First-principles data

GGA-PBE run on ZnAgPS4 (I-4, no. 82) finished: formation energy = -0.36 eV/atom
r2SCAN+rVV10 run on Cr2Ni3S6 (P-31m, no. 162) finished: volume = 15.1 Å³/atom
r2SCAN+U+rVV10 run on CoTl3Cl5 (I4/mcm, no. 140) finished: net magnetic moment = 0.00 μB/atom
r2SCAN+rVV10 run on delafossite GaCuO2 finished: volume = 10.8 Å³/atom; vs experiment: volume = 11.32 Å³/atom (diffraction)
r2SCAN+U run on CrMnF6 (P21/c, no. 14) (remark: the magnetic order is undecided) finished: net magnetic moment = 0.50 μB/atom
r²SCAN run on beta-CaB4O7 finished: electronic permittivity by r2SCAN = 3.02
HSE run on Li2ZrF6 (P-31m) finished: calculated least direct gap = 9.23 eV, density = 3.62 g/cm³, energy above competing phases = -16 meV/atom
r²SCAN run on SnCuPd2 (I4/mmm, no. 139) finished: formation energy = -0.39 eV/atom
r²SCAN run on IrMgSr2O6 (I4/m, no. 87) finished: density = 6.60 g/cm³, cohesive energy = 5.27 eV/atom
HSE06+D3 run on TiGeBr6 (P31m, no. 157) finished: calculated least direct gap = 1.93 eV, density = 4.02 g/cm³, energy above competing phases = 88 meV/atom
LDA run on SrPb2(PF6)F5 (P1) finished: volume = 14.2 Å³/atom
GGA-PBEsol run on NaBa11Nd6Zn36 (Imm2) finished: density = 6.13 g/cm³, states at Fermi level = 0.64 per eV per atom
r²SCAN run on PtLuAs (F-43m, no. 216) finished: formation energy = -1.23 eV/atom
r²SCAN run on CsLi2FeF6 (Immm) finished: density = 3.63 g/cm³, energy above competing phases = 45 meV/atom, cohesive energy = 4.30 eV/atom
PBEsol+DMFT at 600 K with a fixed double counting, paramagnetic run on FeTiAs (Pnma, no. 62), double counting: fixed, kelvin: 600 finished: paramagnet's gap by DMFT = 0.0 eV, mass enhancement by DMFT = 2.6, electronic heat capacity coefficient γ by DMFT, per formula unit = 35.2 mJ/(mol K²), paramagnet's largest lasting local moment along one axis by DMFT = 1.3 μB, largest instantaneous local moment along one axis by DMFT = 2.05 μB
r²SCAN run on OsK2As2 (Ibam, no. 72) finished: largest atomic moment = 0.28 μB, magnetisation = 0.00 T, size of the spin polarisation at Fermi level = 0.0 %, lead of parallel spins over the best other order = -6.4 meV per magnetic atom
r2SCAN+U run on FeCd2O4 (Pbam, no. 55) finished: volume = 11.7 Å³/atom
r2SCAN+U run on Bi4NiCoO8 (Pba2) finished: volume = 16.0 Å³/atom
HSE run on W2TlNaCs2O8 (P-3m1, no. 164) finished: calculated least direct gap = 6.09 eV, density = 5.70 g/cm³, energy above competing phases = 30 meV/atom
r²SCAN run on NaCoF4 (P21/c) finished: formation energy = -2.50 eV/atom
r²SCAN run on Cu4Ga (I4/m) finished: density = 8.96 g/cm³, energy above competing phases = 4 meV/atom, cohesive energy = 3.76 eV/atom, states at Fermi level = 0.29 per eV per atom
r2SCAN+rVV10 run on CrMn3Zn2O8 (C2/m, no. 12) finished: largest atomic moment = 3.25 μB, magnetisation = 0.56 T, size of the spin polarisation at Fermi level = 99 %, lead of parallel spins over the best other order = -38 meV per magnetic atom
GGA-PBE run on Dy3O4I (Cmcm) (remark: 4f moments left out) finished: net magnetic moment = 0.00 μB/atom
PBEsol+DMFT at 600 K with a fixed double counting run on Fe2YN2 (P-3m1, no. 164), double counting: fixed, kelvin: 600 finished: magnetic ions' share of the states at the poorer edge of the gap by DMFT, taken as 0 if there is no gap or a wide band sets it = 0.0 %, mean lasting moment of the Fe atoms by DMFT = 2.7 μB